We ran PBEsol on Zn4InGaO7 in P6_3/mmc and found that its stiffness matrix element C33 is 250.0 GPa, its stiffness matrix element C44 is 43.91 GPa, its Hill-averaged Poisson ratio is 0.356, its v_L (polycrystal) is 6.082 km s⁻¹, its polycrystalline shear wave velocity is 2.876 km s⁻¹ and its Debye temperature from elastic constants is 423.0 K.
We ran PBEsol+U on CaMg6La in P-6m2 and found that its stiffness matrix element C33 is 72.21 GPa, its stiffness matrix element C44 is 12.35 GPa and its Hill-averaged Poisson ratio is 0.401.
When MgZrZn in P4/nmm is calculated with r2SCAN, the stiffness matrix element C33 is 96.75 GPa, the stiffness matrix element C44 is 63.96 GPa, the Hill-averaged Poisson ratio is 0.233, the v_L (polycrystal) is 5.057 km s⁻¹, the polycrystalline shear wave velocity is 2.984 km s⁻¹ and the Debye temperature from elastic constants is 365.7 K.
When Pd4NiAgIn6 in I4/mmm is calculated with r2SCAN, the stiffness matrix element C33 is 143.2 GPa, the stiffness matrix element C44 is 47.84 GPa, the Hill-averaged Poisson ratio is 0.388, the v_L (polycrystal) is 3.982 km s⁻¹, the polycrystalline shear wave velocity is 1.707 km s⁻¹ and the Debye temperature from elastic constants is 221.4 K.
When Ti6CuP2 in P-62m is calculated with PBEsol, the stiffness matrix element C33 is 227.9 GPa, the stiffness matrix element C44 is 104.5 GPa, the Hill-averaged Poisson ratio is 0.259, the v_L (polycrystal) is 7.330 km s⁻¹, the polycrystalline shear wave velocity is 4.183 km s⁻¹ and the Debye temperature from elastic constants is 566.6 K.
When Zr4GaSi in I422 is calculated with HSE12, the stiffness matrix element C33 is 251.1 GPa, the stiffness matrix element C44 is 104.2 GPa, the Hill-averaged Poisson ratio is 0.215, the v_L (polycrystal) is 6.097 km s⁻¹, the polycrystalline shear wave velocity is 3.674 km s⁻¹ and the Debye temperature from elastic constants is 446.9 K.
When FrK2Ag3Sb2 in R-3m is calculated with PBEsol, the stiffness matrix element C33 is 33.28 GPa, the stiffness matrix element C44 is 15.90 GPa, the Hill-averaged Poisson ratio is 0.261, the v_L (polycrystal) is 2.574 km s⁻¹, the polycrystalline shear wave velocity is 1.463 km s⁻¹ and the Debye temperature from elastic constants is 152.8 K.
When Mo4W5 in P-3m1 (at the lattice parameters of Ta4W5) is calculated with PBEsol, the stiffness matrix element C33 is 388.7 GPa, the stiffness matrix element C44 is 135.0 GPa, the Hill-averaged Poisson ratio is 0.277, the v_L (polycrystal) is 5.273 km s⁻¹, the polycrystalline shear wave velocity is 2.928 km s⁻¹ and the Debye temperature from elastic constants is 382.1 K.
When InAl5As4P2 in P3m1 is calculated with PBEsol, the stiffness matrix element C33 is 148.5 GPa, the stiffness matrix element C44 is 30.38 GPa, the Hill-averaged Poisson ratio is 0.282, the empirically predicted hardness H_V is 5.652 GPa, the v_L (polycrystal) is 5.772 km s⁻¹ and the polycrystalline shear wave velocity is 3.182 km s⁻¹.
We ran r2SCAN on Hf3TaSn2 in P-3m1 and found that its stiffness matrix element C33 is 250.3 GPa, its stiffness matrix element C44 is 35.86 GPa, its Hill-averaged Poisson ratio is 0.349, its v_L (polycrystal) is 3.911 km s⁻¹, its polycrystalline shear wave velocity is 1.883 km s⁻¹ and its Debye temperature from elastic constants is 230.0 K.
We ran HSE06 on Ru4Pd5 in I4/mmm and found that its stiffness matrix element C33 is 375.9 GPa, its stiffness matrix element C44 is 129.5 GPa, its Hill-averaged Poisson ratio is 0.304, its v_L (polycrystal) is 5.577 km s⁻¹, its polycrystalline shear wave velocity is 2.961 km s⁻¹ and its Debye temperature from elastic constants is 407.4 K.
When ZnSb2Te in R3m is calculated with PBEsol+D3, the stiffness matrix element C33 is 72.54 GPa, the stiffness matrix element C44 is 17.33 GPa and the Hill-averaged Poisson ratio is 0.323.
When LuNiC2 in P4/nmm (on the lattice of ScNiC2) is calculated with r2SCAN, the stiffness matrix element C33 is 499.6 GPa, the stiffness matrix element C44 is 96.62 GPa, the Hill-averaged Poisson ratio is 0.283, the v_L (polycrystal) is 6.336 km s⁻¹, the polycrystalline shear wave velocity is 3.484 km s⁻¹ and the Debye temperature from elastic constants is 533.9 K. In experiments on unstrained LuNiC2 (monoclinic CDW superstructure, Cm), the Debye temperature is 500 K (single crystal, calorimetric, low temperature specific heat).
When Ti4PbSiN2 in P-6m2 (at the lattice parameters of Ti4SnSiN2) is calculated with PBEsol, the stiffness matrix element C33 is 291.9 GPa, the stiffness matrix element C44 is 111.2 GPa, the Hill-averaged Poisson ratio is 0.293, the v_L (polycrystal) is 6.365 km s⁻¹, the polycrystalline shear wave velocity is 3.447 km s⁻¹ and the Debye temperature from elastic constants is 486.6 K.
When BaZnPb6 in P4/mmm is calculated with PBEsol, the stiffness matrix element C33 is 66.16 GPa, the stiffness matrix element C44 is 1.82 GPa and the Hill-averaged Poisson ratio is 0.433.
When YRh2Al2 in I4/mmm (at the lattice parameters of YCo2Al2) is calculated with HSE06, the stiffness matrix element C33 is 282.4 GPa, the stiffness matrix element C44 is 40.86 GPa, the Hill-averaged Poisson ratio is 0.435, the v_L (polycrystal) is 5.812 km s⁻¹, the polycrystalline shear wave velocity is 1.969 km s⁻¹ and the Debye temperature from elastic constants is 266.3 K.
We ran PBEsol on TiPd5Si in P4/mmm and found that its stiffness matrix element C33 is 300.6 GPa, its stiffness matrix element C44 is 86.54 GPa, its Hill-averaged Poisson ratio is 0.318, its v_L (polycrystal) is 5.601 km s⁻¹, its polycrystalline shear wave velocity is 2.892 km s⁻¹ and its Debye temperature from elastic constants is 393.7 K.
When NaScTe2 in P6_3/mmc is calculated with LDA, the stiffness matrix element C33 is 65.60 GPa, the stiffness matrix element C44 is 11.52 GPa, the Hill-averaged Poisson ratio is 0.300, the v_L (polycrystal) is 3.613 km s⁻¹, the polycrystalline shear wave velocity is 1.930 km s⁻¹ and the Debye temperature from elastic constants is 212.7 K.
When COSe in R3m (at the lattice parameters of COS) is calculated with rev-vdW-DF2, the stiffness matrix element C33 is 64.72 GPa, the stiffness matrix element C44 is 4.05 GPa and the Hill-averaged Poisson ratio is 0.273.
When MgY2S3 in P-3m1 is calculated with HSE03, the stiffness matrix element C33 is 136.8 GPa, the stiffness matrix element C44 is 61.38 GPa, the Hill-averaged Poisson ratio is 0.273, the v_L (polycrystal) is 6.023 km s⁻¹, the polycrystalline shear wave velocity is 3.366 km s⁻¹ and the Debye temperature from elastic constants is 411.3 K.
We ran PBEsol on BaHOBr in P63mc and found that its stiffness matrix element C33 is 58.10 GPa, its stiffness matrix element C44 is 3.98 GPa, its Hill-averaged Poisson ratio is 0.368, its v_L (polycrystal) is 3.188 km s⁻¹, its polycrystalline shear wave velocity is 1.455 km s⁻¹ and its Debye temperature from elastic constants is 172.2 K.
We ran r2SCAN on Hf4GaGeC2 in P-6m2 and found that its stiffness matrix element C33 is 284.0 GPa, its stiffness matrix element C44 is 113.1 GPa, its Hill-averaged Poisson ratio is 0.218, its v_L (polycrystal) is 5.161 km s⁻¹, its polycrystalline shear wave velocity is 3.099 km s⁻¹ and its Debye temperature from elastic constants is 405.0 K.
When Ba2LuWO6 in P4/mmm is calculated with PBEsol, the stiffness matrix element C33 is 305.0 GPa, the stiffness matrix element C44 is 68.08 GPa, the Hill-averaged Poisson ratio is 0.260, the v_L (polycrystal) is 5.617 km s⁻¹, the polycrystalline shear wave velocity is 3.200 km s⁻¹ and the Debye temperature from elastic constants is 435.9 K.
We ran PBEsol on Tl2Se in P-3m1 and found that its stiffness matrix element C33 is 21.35 GPa, its stiffness matrix element C44 is 18.76 GPa, its Hill-averaged Poisson ratio is 0.299, its v_L (polycrystal) is 2.006 km s⁻¹, its polycrystalline shear wave velocity is 1.074 km s⁻¹ and its Debye temperature from elastic constants is 113.9 K.
When TlRbLi2Te2 in P4mm (at the lattice parameters of CsRbLi2Te2) is calculated with PBEsol, the stiffness matrix element C33 is 13.30 GPa, the stiffness matrix element C44 is 2.15 GPa and the Hill-averaged Poisson ratio is 0.265.
We ran r2SCAN on Cs2CuAuC4 in P4/mmm and found that its stiffness matrix element C33 is 306.4 GPa, its stiffness matrix element C44 is 0.76 GPa and its Hill-averaged Poisson ratio is 0.306.
We ran PBEsol on MgSn2Sb2 in R-3m (on the lattice of MgSn2As2) and found that its stiffness matrix element C33 is 110.4 GPa, its stiffness matrix element C44 is 63.71 GPa, its Hill-averaged Poisson ratio is 0.338, its v_L (polycrystal) is 4.444 km s⁻¹, its polycrystalline shear wave velocity is 2.201 km s⁻¹ and its Debye temperature from elastic constants is 256.4 K.
When MnRh2Ga4 in P4/mmm is calculated with PBEsol, the stiffness matrix element C33 is 210.7 GPa, the stiffness matrix element C44 is 64.05 GPa, the largest on-site spin moment is 2.035 μB, the Hill-averaged Poisson ratio is 0.340, the v_L (polycrystal) is 5.021 km s⁻¹ and the polycrystalline shear wave velocity is 2.469 km s⁻¹.
We ran r2SCAN on Pt2Au3 in I4/mmm and found that its stiffness matrix element C33 is 222.6 GPa, its stiffness matrix element C44 is 42.45 GPa, its Hill-averaged Poisson ratio is 0.418, its v_L (polycrystal) is 3.496 km s⁻¹, its polycrystalline shear wave velocity is 1.315 km s⁻¹ and its Debye temperature from elastic constants is 174.3 K.
When Ru6HfGe4 in P-6m2 is calculated with r2SCAN, the stiffness matrix element C33 is 301.6 GPa, the stiffness matrix element C44 is 100.5 GPa, the Hill-averaged Poisson ratio is 0.342, the v_L (polycrystal) is 5.535 km s⁻¹, the polycrystalline shear wave velocity is 2.713 km s⁻¹ and the Debye temperature from elastic constants is 367.6 K.
We ran HSE06 on U2CoC2 in I4/mmm and found that its stiffness matrix element C33 is 326.5 GPa, its stiffness matrix element C44 is 10.62 GPa and its Hill-averaged Poisson ratio is 0.418.
When YbNbO4 in I41/amd is calculated with HSE06, the stiffness matrix element C33 is 274.3 GPa, the stiffness matrix element C44 is 13.74 GPa, the Hill-averaged Poisson ratio is 0.391, the v_L (polycrystal) is 5.416 km s⁻¹, the polycrystalline shear wave velocity is 2.293 km s⁻¹ and the Debye temperature from elastic constants is 321.1 K.